First-principles data

DFT-r2SCAN predicts that Fe2KLi7O6 (C2/m, no. 12) has a total magnetic moment per atom of 0.00 μB per atom.
r2SCAN+D4 gives a sheet of BePS3 an ionization potential (IP) of 6.27 eV.
PET-OMat-S (machine-learned potential) predicts that Au4P4PbSn (Amm2, no. 38) has a VRH shear modulus G of 25.59 GPa and a Hill Young's modulus EH of 69.28 GPa.
DFT-r2SCAN predicts that LiNaNb2O6 (R3, no. 146) (ε_[0001] = -1.6%, uniaxial) has an average volume per atom of 11.3 A^3/atom.
GFN1-xTB (tight binding) gives zincblende Si0.5Ge0.5 an empirically estimated Vickers hardness of 5.951 GPa, an aggregate compressional wave velocity VP of 5.974 km s⁻¹, a speed of sound (shear waves, polycrystal) of 3.302 km s⁻¹ and a ΘD (elastic) of 384.4 K.
SevenNet-0 (machine-learned potential) predicts that Ni (Im-3m) (at 4.5 GPa) has a H − H_hcp of 71.19 meV atom⁻¹.
PET-OMat-S (machine-learned potential) gives Cd3HgSTe3 (Pmm2, no. 25) (remark: without LO-TO splitting) a maximum zone-center phonon frequency (no LO-TO splitting) of 244 1/cm.
DFT (LDA) predicts that N2NbZr (P3m1, no. 156) (sheared by +2.25% between the [1-100] and [0001] axes) has a ⟨dNN⟩ of 2.024 angstrom, a shortest bond length from N to its first coordination sphere of 1.977 angstrom and a first-shell N bond distance (max.) of 2.122 angstrom.
DFT (LDA) gives Li13Sn5 (P-3m1, no. 164) an average volume per atom of 16.9 A^3/atom. In experiments on Li13Sn5 (P-3m1), the volume is 18.20 Å³/atom (diffraction).
DFT-PBEsol predicts that AlGa2InS6 (Cm, no. 8) (ε_[010] = -0.75%, uniaxial) has a strain energy of 0.434 meV atom⁻¹ and an applied uniaxial stress (σ > 0 for tension) of -0.863 GPa.
DFT (LDA) predicts that PbS5Sn4 (I4/mmm, no. 139) (ε_[110] = -2%, uniaxial) has an average volume per atom of 23.4 A^3/atom.
PBE+U predicts that In2MnO8Pd3 (P-1, no. 2) has a total magnetic moment per atom of 0.28 μB per atom.
PET-OMat-S (machine-learned potential) gives ordered W0.75Mo0.25O3 (P4/mmm, no. 123) (at p = 6 GPa) an average volume per atom of 13.9 A^3/atom.
PBE+D3 predicts that Ge2N2O (Imm2, no. 44) (ε_[010] = -1.5%, uniaxial) has an average volume per atom of 13.8 A^3/atom. Experiment gives unstrained Ge2N2O (Cmc21) a volume of 13.68 Å³/atom (diffraction).
DFT-PBE predicts that LiAgO (R3m) has an average volume per atom of 12.3 A^3/atom.
PET-OMat-S (machine-learned potential) gives NiPd3 (C2/c, no. 15) an average volume per atom of 14.3 A^3/atom.
r2SCAN+D3(BJ) predicts that ordered NbSe0.5Te1.5 (P3m1, no. 156) has an enthalpy of formation of -0.62 eV per atom.
MACE-MPA-0+D3(BJ) (machine-learned potential) predicts that Cu4GaIn3O8 (C2/m, no. 12) has an enthalpy of formation of -1.31 eV per atom.
DFT-PBEsol gives HfO6Pb2Sn (I4mm, no. 107) (at p = 2 GPa) an average volume per atom of 13.7 A^3/atom.
AM05 predicts that LaLuTaNbO8 (P2) (-2% biaxial strain in the (010) plane) has an electron effective mass of 2.22 m_0.
DFT-PBEsol predicts that Co3Ni2Si10 (Immm, no. 71) (+3% biaxial strain in (001), no Poisson relaxation) (remark: doubtful) has a strain energy of 28.26 meV atom⁻¹.
DFT (LDA) gives O6Os2Rb (Fd-3m, no. 227) (biaxially strained by +3% in the (001) plane) a DOS within ~0.4 eV of EF of 0.627 states/eV per atom.
PBE+U predicts that cubic PbTiO3 (Pm-3m) (started as Pmmm) has a calculated Eg of 1.92 eV.
revPBE gives CoAgNi (P3m1) (remark: doubtful: it includes the strain energy of another functional's geometry) an enthalpy of formation of 0.31 eV per atom.